DFT results

Formula	Symmetry	System	Method	Remark	Calculated smallest direct gap [eV]	observed
SbScS2Te	Imm2, no. 44	-	HSE06	doubtful: the k-points may have missed a band edge, or a crossing of bands	1.178	-
Ga2AlAs3	I-4m2	+3% biaxial strain in the (001) plane, other dimensions held	HSE06@PBE	-	0.732	-
CdI2-type hafnium diselenide	-	-	LDA	doubtful: the gap is so narrow that the bands may be crossed or inverted	1.180	smallest direct gap 2.02 eV (1T, reflectivity)
2H-CuGaO2	P63/mmc	-	GW (G₀W₀@PBE)	-	2.676	CuGaO2 (Pna21): band gap 1.47 eV (powder, diffuse reflectance absorption edge)
molybdenum dioxide	-	two-dimensional crystal, +2% in-plane biaxial strain	PBEsol	-	1.678	-
Al3P2As	Imm2, no. 44	-	PBEsol0	-	2.886	-
beta-germanium nitride	-	+2.4% biaxial strain parallel to (0001), zero out-of-plane strain	WC	-	1.224	-
LuAl3O6	R3, no. 146	+0.8% strain applied along the [1-100] axis	HSEsol	-	6.575	-
corundum-type gallium oxide	-	+0.75% strain applied along the [1-100] axis	HSE06@PBE	-	4.549	unstrained Ga2O3 (α (corundum), R-3c): smallest direct gap 5.3 eV
CLYC (CLYC)	-	under 1.5 GPa	HSE06+D3(BJ)	-	6.332	Cs2LiYCl6 (Fm-3m) at ambient pressure: band gap 7.5 eV (estimate from optical spectroscopy)
Pb2ZrSnO6	I4mm	on the lattice of Pb2ZrTiO6	PBE	-	2.819	-
ordered Sc0.75Al0.25N	R-3m, no. 166	-	PBEsol	doubtful: the gap is so narrow that the bands may be crossed or inverted	1.014	-